Simulation summary

According to DFT-PBEsol, Zn12SeSTe10 [P1] has a volume of 26.6 Å3/atom.
In the lab, YbSe (Fm-3m) shows a volume of 22.67 Å³/atom (diffraction). According to DFT-PBE, NaCl-type YbSe has a volume of 25.7 Å3/atom.
At the DFT-PBE level, Mg3As2P4 [P-43m] shows a volume of 22.9 Å3/atom.
At the DFT-PBEsol level, ordered Ta0.5Nb0.5Cr2 [P6_3mc] shows a volume of 13.5 Å3/atom.
According to DFT (LDA), VGe2As [R3m] has a volume of 17.3 Å3/atom.
At the DFT-PBE level, pyrochlore Y2Hf2O7 [Fd-3m] shows a volume of 13.2 Å3/atom.
According to PET-OMat-S (machine-learned potential), Na2Au2PbGe [Cm] has a volume of 23.7 Å3/atom.
At the DFT-PBE level, ZrNbO4 [P-4m2] shows a volume of 11.1 Å3/atom.
At the DFT-PBEsol level, TiNbO4 [I-4m2] shows a volume of 12.1 Å3/atom.
According to DFT-PBE, L10 CuNi has a volume of 11.4 Å3/atom.
At the PET-OMat-S+D3(BJ) (machine-learned potential) level, Cu3TaSeS3 [R3m] shows a volume of 20.1 Å3/atom.
At the PET-OMat-S (machine-learned potential) level, CoPtCu5 [Cm] shows a volume of 12.4 Å3/atom.
At the EAM (force field) level, Fe2Ni3 [Immm] shows a volume of 11.2 Å3/atom.
At the DFT-PBE level, GeSiCSn [P3m1] shows a volume of 19.0 Å3/atom.
In experiments on ZrVP (Pnma), the volume is 15.39 Å³/atom (diffraction). At the PET-MAD-S 1.6 (machine-learned potential) level, ZrVP [Pnma] shows a volume of 15.4 Å3/atom.
At the MACE-MPA-0 (machine-learned potential) level, CrWMo2O12 [P4] shows a volume of 14.1 Å3/atom.
At the PBE+D3(BJ) level, SnGeSb4Se8 [Cm] shows a volume of 26.0 Å3/atom.
At the PET-OMat-S (machine-learned potential) level, Ta4Nb4C7P [Imm2] shows a volume of 12.3 Å3/atom.
At the PET-MAD-S 1.6 (machine-learned potential) level, Ag2CuSn [P2_1/m] shows a volume of 17.3 Å3/atom.
According to DFT-PBEsol, FeCoNi2B2 [Fmm2] has a volume of 8.5 Å3/atom.
According to PBE+D3(BJ), MoPBr [P63mc] has a volume of 18.3 Å3/atom.
At the DFT-PBEsol level, CoNiSi4 [P4/mmm] shows a volume of 12.6 Å3/atom.
In the lab, MgF2 (P42/mnm) shows a volume of 10.88 Å³/atom (diffraction). At the DFT-PBE level, sellaite (MgF2) shows a volume of 11.3 Å3/atom.
According to PBE+D3, ordered Ge0.5Si0.5O2 [Pmmm] has a volume of 8.9 Å3/atom.